Computed values

Ge3Si (C2/m) (-1.6% biaxial strain in the (100) plane) was studied in GGA-PBEsol (remark: without LO-TO splitting), where its maximum zone-center phonon frequency (no LO-TO splitting) equals 470 1/cm. orthorhombic ZnSrOTe (Cmcm) was studied in SevenNet-l3i5 (machine-learned potential) (remark: without LO-TO splitting), where its maximum zone-center phonon frequency (no LO-TO splitting) equals 553 1/cm. hcp metallic silver (P6_3/mmc) ((0001) plane strained biaxially by -3%) was studied in PET-OMat-S (machine-learned potential) (remark: without LO-TO splitting), where its maximum zone-center phonon frequency (no LO-TO splitting) equals 158 1/cm. Within GGA-PBE, VC (Fm-3m) (on the lattice of TaC) (remark: without LO-TO splitting) is found to have a maximum zone-center phonon frequency (no LO-TO splitting) of 289 1/cm. cubic MoTi (Pm-3m) was studied in GGA-PBE (remark: without LO-TO splitting), where its maximum zone-center phonon frequency (no LO-TO splitting) equals 238 1/cm. WO3 (Pm-3m) (-1% uniaxial strain along [001]) was studied in GGA-PBEsol (remark: without LO-TO splitting), where its maximum zone-center phonon frequency (no LO-TO splitting) equals 623 1/cm. rhombohedral CoMnC2O6 (R-3) was studied in PET-OMat-S (machine-learned potential) (remark: without LO-TO splitting), where its maximum zone-center phonon frequency (no LO-TO splitting) equals 1376 1/cm. trigonal Pb2SSe (P3m1) was studied in SevenNet-0 (machine-learned potential) (remark: without LO-TO splitting), where its maximum zone-center phonon frequency (no LO-TO splitting) equals 170 1/cm. trigonal GaInN2 (P3m1) was studied in PET-OMAD-S (machine-learned potential) (remark: without LO-TO splitting), where its maximum zone-center phonon frequency (no LO-TO splitting) equals 640 1/cm. Within PET-OMat-S (machine-learned potential), trigonal AlGaInN3 (P3m1) (remark: without LO-TO splitting) is found to have a maximum zone-center phonon frequency (no LO-TO splitting) of 623 1/cm. wurtzite aluminium nitride (P6_3mc) (lattice fixed to that of GaN) was studied in r2SCAN meta-GGA (remark: without LO-TO splitting), where its maximum zone-center phonon frequency (no LO-TO splitting) equals 673 1/cm. In experiments on AlN (F-43m), the highest zone-centre phonon is 646 cm⁻¹ (film, infrared spectroscopic ellipsometry). Within GGA-PBEsol, rhombohedral AlGaO3 (R32) ((0001) plane strained biaxially by +0.5%) (remark: without LO-TO splitting) is found to have a maximum zone-center phonon frequency (no LO-TO splitting) of 693 1/cm. Within MACE-MPA-0 (machine-learned potential), trigonal Zn2CdMgO4 (P3m1) (remark: without LO-TO splitting) is found to have a maximum zone-center phonon frequency (no LO-TO splitting) of 552 1/cm. cubic InHf (Pm-3m) was studied in CHGNet 0.3.0 (machine-learned potential) (remark: without LO-TO splitting), where its maximum zone-center phonon frequency (no LO-TO splitting) equals 117 1/cm. C15 Pt2Na (Fd-3m) was studied in CHGNet 0.3.0 (machine-learned potential) (remark: without LO-TO splitting), where its maximum zone-center phonon frequency (no LO-TO splitting) equals 173 1/cm. 2H-tungsten(IV) selenide ((0001) plane strained biaxially by -2.25%) was studied in PET-MAD-S 1.6+D3(BJ) (machine-learned potential) (remark: without LO-TO splitting), where its maximum zone-center phonon frequency (no LO-TO splitting) equals 319 1/cm. Experiment gives unstrained WSe2 (P63/mmc) a highest zone-centre phonon of 310 cm⁻¹ (resonant Raman scattering). Within GGA-PBE, MnP-type nickel monosilicide (Pnma) ((001) plane strained biaxially by +3%) (remark: without LO-TO splitting) is found to have a maximum zone-center phonon frequency (no LO-TO splitting) of 371 1/cm. When NiSi (Pnma) is measured, the highest zone-centre phonon is 398 cm⁻¹ (film, Raman scattering at room temperature). Within PET-OMat-S+D3(BJ) (machine-learned potential), rhombohedral AsSbSTe2 (R3m) (remark: without LO-TO splitting) is found to have a maximum zone-center phonon frequency (no LO-TO splitting) of 207 1/cm. cubic GaW3C (Pm-3m) was studied in SevenNet-l3i5 (machine-learned potential) (remark: without LO-TO splitting), where its maximum zone-center phonon frequency (no LO-TO splitting) equals 505 1/cm. Within GGA-PBEsol, trigonal Ge3C (P3m1) (remark: without LO-TO splitting) is found to have a maximum zone-center phonon frequency (no LO-TO splitting) of 617 1/cm. Within rigid-ion Morse (force field), cubic ZnCr2O4 (zinc chromite) (Fd-3m) ((001) plane strained biaxially by -2.4%) (remark: not the ground state; without LO-TO splitting) is found to have a maximum zone-center phonon frequency (no LO-TO splitting) of 872 1/cm. Experimentally, unstrained ZnCr2O4 (cubic spinel, Fd-3m) has a highest zone-centre phonon of 688 cm⁻¹ (single crystal, 300 K, Raman scattering). SrZn2Ag (P4/mmm) was studied in GGA-PBEsol (remark: without LO-TO splitting), where its maximum zone-center phonon frequency (no LO-TO splitting) equals 160 1/cm. tetragonal Bi2O2Se (bismuth oxyselenide) (I4/mmm) (+3% [001] uniaxial strain) was studied in GGA-PBEsol (remark: without LO-TO splitting), where its maximum zone-center phonon frequency (no LO-TO splitting) equals 434 1/cm. hexagonal BN (boron nitride) (P-6m2) (under +1.5% shear between [1-100] and [0001]) was studied in vdW-DF-cx (remark: doubtful: differences from other cells or methods may come from unequal k-meshes, smearings or other settings; without LO-TO splitting), where its maximum zone-center phonon frequency (no LO-TO splitting) equals 1392 1/cm. Experimentally, unstrained BN (hexagonal, AA' stacking, P63/mmc) has a highest zone-centre phonon of 1367 cm⁻¹ (infrared spectroscopy). trigonal Sn3Ge5 (P3m1) (at 1 GPa) was studied in GFN1-xTB (tight binding) (remark: without LO-TO splitting), where its maximum zone-center phonon frequency (no LO-TO splitting) equals 243 1/cm. Within GGA-PBEsol, corundum-type Mg4Ta2O9 (P-3c1) (remark: without LO-TO splitting) is found to have a maximum zone-center phonon frequency (no LO-TO splitting) of 804 1/cm. In the lab, it shows a highest zone-centre phonon of 823 cm⁻¹ (powder, 84 K, Raman scattering). trigonal Al2YN3 (P-3m1) was studied in GGA-PBE (remark: without LO-TO splitting), where its maximum zone-center phonon frequency (no LO-TO splitting) equals 699 1/cm. Within SevenNet-0 (machine-learned potential), tetragonal IrScSi3 (I4mm) (remark: without LO-TO splitting) is found to have a maximum zone-center phonon frequency (no LO-TO splitting) of 426 1/cm. Within Tersoff (force field), rhombohedral SiGe (R-3m) ((10-10) plane strained biaxially by +3%) (remark: without LO-TO splitting) is found to have a maximum zone-center phonon frequency (no LO-TO splitting) of 487 1/cm. Experiment gives Si0.5Ge0.5 (diamond-type random alloy, Fd-3m) a highest zone-centre phonon of 490 cm⁻¹ (film, 300 K, Raman scattering). Within PET-MAD-S 1.6 (machine-learned potential), hexagonal Hf2Ba2P3F3 (P-6m2) (remark: without LO-TO splitting) is found to have a maximum zone-center phonon frequency (no LO-TO splitting) of 364 1/cm. monoclinic Zn5CoO6 (Cm) was studied in rigid-ion Morse (force field) (remark: not the ground state; without LO-TO splitting), where its maximum zone-center phonon frequency (no LO-TO splitting) equals 659 1/cm. trigonal GaAlCu2O4 (P-3m1) was studied in GGA-PBEsol (remark: without LO-TO splitting), where its maximum zone-center phonon frequency (no LO-TO splitting) equals 775 1/cm.